Computed values

crystal & symmetry & system & method & remark & result & expt. \\
\hline
Sn$_4$S$_3$Se$_5$ & No. 8 & - & PBE+D3(BJ) & - & volume 25 Å³/atom & - \\
Mn$_2$CuCdSb$_2$ & No. 160 & - & PET-OMat-S (machine-learned potential) & without LO-TO splitting & highest zone-center phonon frequency 200 cm-1 & - \\
Pt3Ni3GeSi2 & Pm & - & MACE-MPA-0 (machine-learned potential) & without LO-TO splitting & highest zone-center phonon frequency 385 cm-1 & - \\
Ta$_5$NbRu$_6$ & No. 12 & - & DFT (PBEsol) & - & volume 16 Å³/atom & - \\
TiAl$_3$ (titanium trialuminide) & No. 123 & - & PET-OMat-S (machine-learned potential) & without LO-TO splitting & highest zone-center phonon frequency 312 cm-1 & - \\
TiTaGe$_2$Si$_2$ & No. 22 & - & r2SCAN meta-GGA & - & calculated band gap 0.0 eV & - \\
GeTiO$_4$ & No. 149 & - & DFT (PBEsol) & - & mean electron effective mass 1.82 m_e & - \\
CoZrF6 & Fm-3m & on the lattice of CrZrF6 & r2SCAN meta-GGA & - & net magnetic moment 0.4 μB/atom & - \\
SbIn & No. 12 & - & SCAN & - & calculated band gap 0.0 eV & SbIn (sphalerite, F-43m): band gap = 0.17 eV (300 K, direct) \\
La$_2$MnAlO$_6$ & No. 123 & external pressure of 8 GPa & DFT (PBEsol) & - & net magnetic moment 0.3 μB/atom & - \\
Sc$_2$GaAl$_2$N$_5$ & No. 166 & - & PET-MAD-S 1.6+D3(BJ) (machine-learned potential) & - & bulk modulus 239 GPa & - \\
LiBiHf$_2$O$_6$ & No. 12 & +1.6% (001) biaxial strain, out-of-plane dimension fixed & HSE06@PBE & - & calculated band gap 4.4 eV & - \\
PdNiZn$_2$ & No. 123 & [110] axis strained uniaxially by -0.8% & DFT (PBEsol) & - & density of states within about 0.2 eV of the Fermi level 0.464 states/eV per atom; mean Fermi velocity 5.331 10⁵ m/s & - \\
Mg$_3$CdF$_8$ & No. 47 & - & DFT (PBEsol) & - & lattice constant a 3.150 Å; lattice constant b 6.784 Å; lattice constant c 6.810 Å; density 3.849 g/cm³; mean distance to the nearest neighbour 2.011 Å & - \\
Bi3SbTe6 & R3m & - & PBE+D3 & - & calculated smallest direct gap 0.150 eV & - \\
VMoO$_5$ (vanadyl molybdate) & No. 85 & - & r2SCAN meta-GGA & - & largest spin moment on one atom 0.980 μB & ordered moment = 0.41 μB (for V, 2 K, neutron powder diffraction) \\
ZrTiSi4 & F222 & -0.8% biaxial strain in the (010) plane & PET-OMat-S (machine-learned potential) & - & volume 15 Å³/atom & - \\
SrCaO2 & R-3m & +2.4% uniaxial strain along [0001] & r2SCAN meta-GGA & - & hole mass (harmonic mean over directions) 0.909 m_e; energy relative to the unstrained cell 4.675 meV/atom; uniaxial stress, positive in tension 4.111 GPa & - \\
β-Si3N4 & P63/m & -0.5% uniaxial strain along [0001] & CHGNet 0.3.0+D3(BJ) (machine-learned potential) & - & energy relative to the unstrained cell 0.343 meV/atom; uniaxial stress, positive in tension -2.010 GPa & - \\
PbSnP$_2$ & No. 160 & +4.5% (0001) biaxial strain, out-of-plane dimension fixed & PBE+D3(BJ) & - & lowest optical phonon at the zone centre (negative if imaginary) 37.78 cm⁻¹ & - \\
RuCu & Pm-3m & on the lattice of RuAl & DFT-LDA & - & calculated band gap 0.0 eV & - \\
SnGeSi$_4$N$_8$ & No. 6 & [100] axis strained uniaxially by +2.4% & GFN1-xTB (tight binding) & - & mean electron effective mass 1.41 m_e & - \\
ReTa2NbSe8 & P3m1, no. 156 & - & optB88-vdW & - & formation energy -0.7 eV/atom & - \\
SiC & P63/mmc & - & r2SCAN meta-GGA & - & density of states within about 0.2 eV of the Fermi level 0.076 states/eV per atom; energy relative to the P63mc structure 860.8 meV/atom & - \\
Ni$_5$AuZn$_6$ & No. 47 & under biaxial strain of +1% in the (100) plane & DFT (PBE) & - & volume 13 Å³/atom & - \\
Pb$_2$TiTaO$_6$ & No. 123 & [100] axis strained uniaxially by +1% & DFT (PBE) & doubtful & net magnetic moment 0.0 μB/atom & - \\
WReS3Se & P3m1 & - & DFT (PBE) & doubtful: it includes the strain energy of another functional's geometry & formation energy -0.5 eV/atom & - \\
NiAg & No. 166 & - & DFT-LDA & - & lowest optical phonon at the zone centre (negative if imaginary) 114.8 cm⁻¹ & - \\
BaCaTi$_2$O$_6$ & No. 160 & - & rigid-ion Morse (force field) & doubtful & lowest optical phonon at the zone centre (negative if imaginary) 45.17 cm⁻¹ & - \\
GaAl2P3 & Cc & +1.2% biaxial strain in the (010) plane & DFT-LDA & doubtful & mean electron effective mass 0.35 m_e & - \\
PtHgF6 & R-3m, no. 166 & - & GW (G0W0 from PBE) & - & calculated band gap 3.8 eV & - \\
Zn3SSe2 & P3m1 & -0.5% uniaxial strain along [1-100] & HSE06@PBE & - & calculated smallest direct gap 2.470 eV & - \\